## Fe1 Nb1 O2 Se2 (space group No. 10), without spin polarization
rev-vdW-DF2 results
length of lattice vector a: 5.246 Å
b: 3.082 Å
unit-cell parameter c: 5.816 Å
crystal density: 6.005 g cm⁻³
⟨dNN⟩: 2.129 Å

## Cs2O (caesium oxide), nanosheet
r2SCAN results
average two-dimensional elastic modulus E2D: 13.90 N/m

## Al1 N5 Sc2 Y2 (space group No. 160), biaxially strained by +2.25% in the (0001) plane
PET-OMAD-S (machine-learned potential) results
energy relative to the unstrained structure: 15.15 meV atom⁻¹
average of the two in-plane principal stresses (tension taken as positive): 8.851 GPa

## 2H-tungsten disulphide (space group No. 194)
rev-vdW-DF2 results
average volume per atom: 17.9 Å³/atom
experimental value: volume 17.68 Å³/atom (diffraction)

## MoPt2-type VNi2, +1% uniaxial deformation along [100]
r2SCAN results
near-Fermi-level density of states (DOS, window half-width ≈ 0.2 eV): 0.841 states/eV per atom
mean Fermi velocity ⟨vF⟩: 3.494 10⁵ m/s
energy relative to the unstrained structure: 0.664 meV atom⁻¹
σ_uniaxial (tensile > 0): 1.778 GPa

## ZrTa3WC5 (space group Cm), -0.75% biaxial strain in the (010) plane
PBEsol results
length of lattice vector a: 10.39 Å
b: 3.167 Å
unit-cell parameter c: 7.679 Å
crystal density: 13.26 g cm⁻³
⟨dNN⟩: 2.192 Å
d_min(C–first shell): 2.161 Å

## Ge2 Hf1 N8 Si3 (space group No. 5), biaxially strained by -1% in the (001) plane
PBEsol results
average volume per atom: 10.7 Å³/atom

## In4 S1 Se3 (space group No. 156)
PET-OMAD-S+D3(BJ) (machine-learned potential) results
formation enthalpy: -0.46 eV/atom

## NbN (niobium mononitride) (space group No. 225)
CHGNet 0.3.0 (machine-learned potential) results
average volume per atom: 11.0 Å³/atom
experimental value: volume 10.50 Å³/atom (diffraction)

## Al1 N2 Y1 (space group No. 166)
MACE-MPA-0 (machine-learned potential) results
remark: without LO-TO splitting
highest-frequency Γ mode without LO–TO splitting: 653 cm-1

## hcp Tm (space group P63/mmc), -1% uniaxial strain along [11-20]
PBE results
net magnetic moment μ: 1.14 μ_B/atom
experimental value: unstrained Tm (P63/mmc): saturation moment per atom 7.14 μB

## ReSSe, sheet
PBEsol results
remark: doubtful
work function Φ: 4.90 eV

## Mg1 O6 Pt3 (space group No. 65)
PBEsol results
crystal density: 10.55 g cm⁻³
⟨dNN⟩: 2.006 Å
length of lattice vector a: 7.065 Å
b: 9.875 Å
unit-cell parameter c: 3.183 Å
mean bond length between the Mg site and its 8 nearest neighbours: 2.275 Å

## Heusler LiIrGa2
PBEsol results
elastic stiffness c44: 88.55 GPa
direction-averaged ωp: 7.392 eV
orientationally averaged ρλ figure of merit: 8.149 10⁻¹⁶ Ω m²
VRH Poisson's ratio: 0.358

## BaAl2PbO6 (space group P4/mmm)
PW91 results
average volume per atom: 11.8 Å³/atom

## Co1 Ni1 Pt1 Si6 (space group No. 107)
MACE-MPA-0 (machine-learned potential) results
elastic stiffness c44: 40.82 GPa
VRH Poisson's ratio: 0.393
longitudinal wave speed cL in a polycrystal: 5.784 km s⁻¹
vt (polycrystal): 2.428 km s⁻¹
Debye temperature from elastic wave velocities: 337.6 K

## Zn2PbSn (space group Pm), +2% biaxial strain in the (001) plane
PBE results
near-Fermi-level density of states (DOS, window half-width ≈ 0.2 eV): 0.412 states/eV per atom
mean Fermi velocity ⟨vF⟩: 10.68 10⁵ m/s
energy relative to the unstrained structure: 3.287 meV atom⁻¹
average of the two in-plane principal stresses (tension taken as positive): 1.016 GPa

## As7 Li5 Ni9 (space group No. 174)
PBE results
average volume per atom: 13.7 Å³/atom

## GeI2, sheet
r2SCAN results
electron affinity: 3.69 eV

## Au1 Pd4 (space group No. 166)
PBEsol results
average volume per atom: 15.0 Å³/atom

## HfSiO4 (hafnium orthosilicate) (space group No. 65)
PBE results
average volume per atom: 10.3 Å³/atom
experimental value: HfSiO4 (I41/amd): volume 10.73 Å³/atom (diffraction)

## Be2 Cd1 O4 Zn1 (space group No. 6), -1.5% strain along [100], no Poisson relaxation
PBE results
remark: doubtful
hole effective mass (harmonic mean over directions): 1.025 m0

## Al1 Ga2 O6 Sc1 (space group No. 148)
PBEsol results
hole effective mass (harmonic mean over directions): 2.371 m0
Hill shear modulus: 100.0 GPa
Young's modulus (Voigt–Reuss–Hill average): 253.5 GPa
elastic stiffness c11: 382.6 GPa
elastic stiffness c12: 145.9 GPa

## Zr3N2O3 (space group Cmc21), +2% biaxial strain in the (100) plane
HSE06@PBE results
theoretical direct band gap: 4.418 eV

## Co2 Ga1 Sn1 (space group No. 123), 9 GPa
PBEsol results
theoretical VBM–CBM gap: 0.00 eV

## Cd3 Se2 Te2 Zn1 (space group No. 156)
PBEsol results
average volume per atom: 29.9 Å³/atom

## Cu3Zn (space group R-3m)
LDA results
near-Fermi-level density of states (DOS, window half-width ≈ 0.2 eV): 0.272 states/eV per atom
mean Fermi velocity ⟨vF⟩: 10.52 10⁵ m/s

## MnWO4 (manganese(II) tungstate) (space group No. 65), without spin polarization
PBEsol results
length of lattice vector a: 6.513 Å
b: 6.643 Å
unit-cell parameter c: 2.751 Å
crystal density: 8.450 g cm⁻³
⟨dNN⟩: 1.898 Å
experimental value: MnWO4 (huebnerite, P2/c): density 7 g/cm³

## cadmoselite (cadmium selenide)
PBE results
compression modulus: 45 GPa
experimental value: bulk modulus 53 GPa

## Cd1 S2 Sn1 (space group No. 160), +1.5% uniaxial deformation along [1-100]
GW (G0W0 from PBE) results
theoretical VBM–CBM gap: 1.19 eV

## PbCdI4 (space group P4/mmm)
LDA results
remark: without LO-TO splitting
highest-frequency Γ mode without LO–TO splitting: 113 cm-1

## rock-salt HgTe (space group Fm-3m)
MACE-MPA-0 (machine-learned potential) results
Hill shear modulus: 13.94 GPa
Young's modulus (Voigt–Reuss–Hill average): 37.90 GPa
energy difference ΔE with respect to the wurtzite phase: 142.6 meV atom⁻¹
VRH Poisson's ratio: 0.360
longitudinal wave speed cL in a polycrystal: 2.623 km s⁻¹
vt (polycrystal): 1.228 km s⁻¹
experimental value: HgTe (F-43m): shear modulus 14.6 GPa (290 K, Hill average from single-crystal stiffnesses), Young's modulus 39.4 GPa (290 K, Hill average from single-crystal stiffnesses), Poisson's ratio 0.344 (isotropic average of measured elastic constants), longitudinal speed of sound 2.76 km/s (298 K)